Calculated properties

We ran SevenNet-0 (machine-learned potential) on Hf4C2AsSe (P-6m2) and found that its softest optical mode frequency at q = 0 (negative if unstable) is 49.83 1/cm.
When BiSe2 (C2/m) (-0.75% biaxial strain in the (001) plane) is calculated with GFN1-xTB (tight binding), the V/N is 23.4 A^3/atom.
We ran SevenNet-0 (machine-learned potential) on Rh3Ni3Ru2Al8 (P4/mmm) (+1% biaxial strain in the (001) plane) and found that its V/N is 13.2 A^3/atom.
When Co3PtCu4 (P2/m) (+1.6% biaxial strain in the (001) plane) is calculated with DFT-PBEsol, the V/N is 11.7 A^3/atom.
When ZrNbSi2Bi2 (P4mm) is calculated with DFT-PBEsol, the softest optical mode frequency at q = 0 (negative if unstable) is 87.97 1/cm.
When Ta2MoS4Se2 (P-6m2) (+3% biaxial strain in the (0001) plane, other dimensions held) is calculated with DFT-HSE06, the calculated band gap is 0.00 eV.
In experiments on unstrained Cs2UO2Cl4 (C2/m), the refractive index is 1.608 (at 589 nm, least principal value). When Cs2UO2Cl4 (C2/m) (+2.25% biaxial strain in the (001) plane) is calculated with DFT-r2SCAN, the softest optical mode frequency at q = 0 (negative if unstable) is 36.75 1/cm, the ε_∞ (isotropic average) is 2.713 and the isotropically averaged refractive index n(λ → ∞) is 1.647.
We ran HSE12 on RuPt6Ag3 (P3m1) and found that its calculated band gap is 0.00 eV.
When SrPdSn4 (Cmcm) (on the lattice of CaPdSn4) is calculated with DFT-r2SCAN, the mean density of states in a window of roughly ±0.4 eV centred on E_F is 0.412 states/eV per atom.
When CrCu5 (Cmmm) is calculated with PBEsol+DMFT, the maximum PM-phase persistent d-shell moment is 4.013 μ_B and the instantaneous d-shell moment (maximum over sites) is 4.143 μ_B.
We ran HSE03 on HfNbS2Te2 (P3m1) and found that its mean density of states in a window of roughly ±0.2 eV centred on E_F is 0.517 states/eV per atom.
When CsCuF6 (R-3) (on the lattice of CsAuF6) is calculated with DFT-PBEsol, the calculated band gap is 0.68 eV.
When LiPd2In (Fm-3m) (on the lattice of ZrPd2In) is calculated with rMS-RPBEl, the mean density of states in a window of roughly ±0.2 eV centred on E_F is 0.466 states/eV per atom and the ⟨v_F⟩ is 6.979 10⁵ m/s.
As measured, C28H16N2 (C2/c) has a volume of 10.38 Å³/atom (190 K, diffraction). We ran r²SCAN+D3(BJ)-ATM on C28H16N2 (C2/c) and found that its V/N is 10.1 A^3/atom.
We ran mBEEF on MnSn2 (I4/mcm) (+2.4% biaxial strain in the (110) plane, other dimensions held) and found that its magnetic moment is 1.21 μ_B/atom.
When Hf2TaVS8 (P3m1) is calculated with vdW-DF2, the ΔE_f is -1.39 eV/atom.
In experiments on unstrained GeO2 (P3221), the volume is 13.53 Å³/atom (diffraction). We ran rigid-ion Morse (force field) on alpha-quartz GeO2 (P3121) (-3% uniaxial strain along [0001]) and found that its V/N is 16.1 A^3/atom.
When Pt4S (P-42_1c) is calculated with DFT-PBEsol, the V/N is 14.9 A^3/atom.
When Sr5Bi2OS (P4/mmm) is calculated with WC, the ΔE_f is -1.74 eV/atom.
When In5Ga3P4As4 (R3m) is calculated with DFT-PBEsol, the V/N is 24.7 A^3/atom.
When PtNi6AgAl8 (Cmmm) is calculated with PET-OMat-S (machine-learned potential), the incompressibility is 152 GPa.
Measurements on PbSnO3 (Fd-3m) find a band gap of 2.8 eV (powder, UV-vis diffuse reflectance). When PbSnO3 (P4mm) is calculated with HSE06@PBE, the calculated band gap is 2.60 eV.
We ran SevenNet-l3i5 (machine-learned potential) on V2OF5 (C2) (-2.4% biaxial strain in the (001) plane) and found that its V/N is 13.3 A^3/atom.
We ran rev-vdW-DF2 on V2PSe2 (R-3m) and found that its ΔE_f is -0.66 eV/atom.
We ran vdW-DF-cx on SrPtCuZn (R3m) (remark: doubtful: it includes the strain energy of another functional's geometry) and found that its ΔE_f is -0.45 eV/atom.
Measurements on InP (F-43m) find a volume of 25.41 Å³/atom (diffraction). We ran DFT-r2SCAN on rock-salt InP (Fm-3m) and found that its V/N is 20.7 A^3/atom.
We ran SOGGA11 on Al2NP (Pmn21) and found that its Debye characteristic temperature from elastic data is 549.5 K.
When C28H22O2S4 (P2_1/c) (at 3 GPa) is calculated with rVV10, the calculated band gap is 0.93 eV.
When Ca2FeTaO6 (P4/mmm) is calculated with MACE-MPA-0 (machine-learned potential), the V/N is 12.6 A^3/atom.
When Ta3Pd (Cmmm) (at 8 GPa) is calculated with DFT-HSE06, the mean density of states in a window of roughly ±0.2 eV centred on E_F is 0.756 states/eV per atom and the ⟨v_F⟩ is 4.760 10⁵ m/s.
When FeCo4Pt6Mn (Pmm2) is calculated with DFT-PBEsol, the V/N is 13.2 A^3/atom.
When C9H7N5 (P-1) is calculated with r²SCAN+D3(BJ), the effective mass of electrons is 2.64 m_0.